First-principles data

According to DFT (r2SCAN), Fe4CoPd (space group Pm) has a net magnetization of 2.2 μ_B/atom. At the DFT-PBEsol level, MgGeN2 (space group R3m) shows a calculated minimum direct band gap of 0.206 eV. In the lab, MgGeN2 (Pna21) shows a band gap of 4.28 eV (film, optical transmittance). According to HSEsol, Zn₃S₂Se (space group P3m1) (P3m1 ordered phase, 17% dissimilar pairs) (remark: doubtful: it includes the strain energy of another functional's geometry) has an energy measured from that of the P3m1 ordering with an unlike-pair fraction of 33% of -0.177 meV atom⁻¹. According to DFT-PBEsol, bismuth niobate (space group Cmmm) has an E_form of -2.0 eV per atom. At the MACE-MPA-0 (machine-learned potential) level, YSmCuO₄ (yttrium samarium copper oxide) (space group I4mm) shows a cell volume per atom of 13 Å³ per atom. At the SCAN level, LiAgGa₂Si₂ (lithium silver gallium silicide) (space group P-3m1) (at 6 GPa) shows a density of states within about 0.2 eV of the Fermi energy of 0.187 states/eV per atom. At the MACE-MPA-0 (machine-learned potential) level, FeCoPtNi intermetallic (space group Pmmm) shows a cell volume per atom of 13 Å³ per atom. At the DFT-PBE level, Pb₃Si₅Ge₈ (space group Pmm2) (fixed Sn₃Si₅Ge₈ cell) shows a calculated electronic band gap of 0.0 eV. At the MS2 level, Au6CdZrSe6 (space group R3) (remark: doubtful: it includes the strain energy of another functional's geometry) shows an E_form of -0.2 eV per atom. According to rigid-ion Morse (force field), GeSi₃O₈ (space group P2/m) (+2% biaxial strain parallel to (001)) has a cell volume per atom of 9 Å³ per atom. According to DFT (r2SCAN), BaSrMn2O6 (space group Fm-3m) (remark: not the ground state; doubtful) has a density of states within about 0.2 eV of the Fermi energy of 0.187 states/eV per atom and a spin polarization P close to the Fermi level of -10.40 %. According to DFT-PBEsol, RuCoGeSi (space group Pm) has a calculated electronic band gap of 0.0 eV. According to DFT (r2SCAN), WTiS₄ (tungsten titanium sulfide) (space group Imma) (at 20 GPa) has a cell volume per atom of 15 Å³ per atom. At the DFT-PBEsol level, zinc oxide (-3% biaxial strain parallel to (0001)) (remark: without LO-TO splitting) shows a highest optical phonon frequency at Γ of 570 cm-1. Measurements on ZnO (P63mc) find a highest zone-centre phonon of 552 cm⁻¹ (the silent B1 mode, at 10 K, by inelastic neutron scattering, on a single crystal). At the WC level, LuIn₃ intermetallic (space group Pm-3m) (remark: doubtful) shows an average electron speed at the Fermi level of 7.317 10⁵ m/s. At the AM05 level, rock-salt niobium nitride shows a Poisson's ratio (Hill) of 0.319, an aggregate compressional wave velocity V_P of 7.851 km s⁻¹, a S-wave velocity of the polycrystalline material of 4.047 km s⁻¹ and a θ_D from the mean sound velocity of 615.3 K. Experiment gives it a Poisson's ratio of 0.26 (sound velocity) and a Debye temperature of 363 K (calorimetric, heat capacity). Experiment gives NbN (hexagonal epsilon-NbN, P63/mmc) a longitudinal speed of sound of 8.77 km/s (ceramic, 300 K, ultrasonic interferometry) and a transverse speed of sound of 4.91 km/s (ceramic, 300 K, ultrasonic interferometry). At the DFT-PBE level, HfSi₂N₄ (space group I-42d) (fixed GeSi₂N₄ cell) shows an average nearest-neighbor distance of 1.768 Å and an avg. NN distance at the Hf site (4 neighbors) of 2.014 Å. At the DFT-PBE level, Zr₃RuFe intermetallic (space group P6₃/m) shows a lattice parameter along the a axis of 6.900 Å and a length of lattice vector c of 4.745 Å. According to DFT (LDA), SnGe (tin germanide) (space group P6₃mc) (remark: doubtful) has a density of states within about 0.2 eV of the Fermi energy of 0.040 states/eV per atom. At the DFT-PBEsol level, In₂PAs (space group P3m1) (uniaxial strain ε = -0.5% along [0001]) shows a minimum optical phonon frequency ω_min at the Γ point (imaginary modes negative) of 43.82 cm-1. At the DFT (LDA) level, a 2D sheet of TaMoSe₄ (tantalum molybdenum selenide) (uniaxially strained in-plane by +1%, normal to a shortest lattice vector) shows a density of states within about 0.2 eV of the Fermi energy of 0.623 states/eV per atom, a strain energy E_s of 0.835 meV atom⁻¹ and a uniaxial stress (tension positive) of 0.962 N/m. According to AM05, ThB12 (space group Fm-3m) has an E_form of -0.3 eV per atom. At the PET-OMat-S (machine-learned potential) level, Nb₂MnFe intermetallic (space group P4/mmm) shows an elastic stiffness constant C44 of 59.89 GPa, a Poisson's ratio (Hill) of 0.337, an aggregate compressional wave velocity V_P of 5.729 km s⁻¹, a S-wave velocity of the polycrystalline material of 2.841 km s⁻¹ and a θ_D from the mean sound velocity of 389.3 K. At the DFT-PBE level, 15R-zinc sulfide (space group R3m) (uniaxial strain ε = -2.4% along [11-20]) shows a m_e* of 0.17 m_e. Experimentally, unstrained ZnS (hexagonal (C6v)) has an electron mass of 0.28 m_e (single crystal). According to PET-OMat-S+D3(BJ) (machine-learned potential), Mo₂S₃Te (space group P3m1) (uniaxial strain ε = +0.75% along [0001]) has a strain energy E_s of 0.185 meV atom⁻¹ and a σ (uniaxial, tension positive) of 0.404 GPa. According to hybrid DFT (HSE06), Sc₈AlInN₁₀ (scandium aluminum indium nitride) (space group R-3m) (at 12 GPa) has a calculated minimum direct band gap of 2.276 eV. According to DFT (r2SCAN), Ag₂Cu₃Al₃ intermetallic (space group C2/m) (at 2 GPa) has a lattice parameter along the a axis of 9.334 Å, a unit-cell edge length b of 4.484 Å, a length of lattice vector c of 5.659 Å, a density of 7.214 g/cm^3, an average nearest-neighbor distance of 2.537 Å and a minimum first-shell coordination distance d_min of Cu of 2.491 Å. At the DFT-PBEsol level, WCrN (space group P4/nmm) shows a cell volume per atom of 10 Å³ per atom. At the DFT-PBE level, palladium (space group Fd-3m) shows a Poisson's ratio (Hill) of 0.346, an aggregate compressional wave velocity V_P of 4.468 km s⁻¹, a S-wave velocity of the polycrystalline material of 2.167 km s⁻¹ and a θ_D from the mean sound velocity of 286.3 K. In the lab, Pd (Fm-3m) shows a Poisson's ratio of 0.39 (296 K, annealed). In the lab, Pd (cubic, Fm-3m) shows a transverse speed of sound of 2.005 km/s (0 K). In the lab, Pd (fcc, Fm-3m) shows a longitudinal speed of sound of 4540 m/s (293 K) and a Debye temperature of 270 K. At the PBE+D3(BJ) level, VInP₂Br₂ (space group P-6m2) (-0.5% biaxial strain parallel to (0001)) shows a perpendicular strain ε_⊥ along the (0001) normal of 0.119 %. At the PET-OMAD-S (machine-learned potential) level, Ag₃In₃SnSb (silver indium tin antimonide) (space group Pm) (-1.2% biaxial strain parallel to (010)) shows a cell volume per atom of 23 Å³ per atom. According to DFT (LDA), Hf2NS (space group P4/mmm) has a density of states within about 0.2 eV of the Fermi energy of 0.515 states/eV per atom and an average electron speed at the Fermi level of 8.133 10⁵ m/s.